Calculated properties

Task: estimate the DFT (LDA) result for Pb4SSe2Te (P4/mmm).
Answer: cell volume per atom 28.0 Å³ per atom

Q: What does DFT-PBEsol give for Mg<sub>2</sub>Ca<sub>2</sub>SiGe (P2<sub>1</sub>/m, #11)?
A: The cell volume per atom is 22.5 Å³ per atom.

Task: estimate the DFT-PBEsol result for CaIrO3-type MgGeO<sub>3</sub> (at 4 GPa).
Answer: cell volume per atom 9.0 Å³ per atom
In the lab, MgGeO3 (C2/c) at ambient pressure shows a volume of 10.88 Å³/atom (293 K, diffraction).

Task: estimate the DFT-PBEsol result for Pd4Ag5 (C2/m).
Answer: cell volume per atom 15.6 Å³ per atom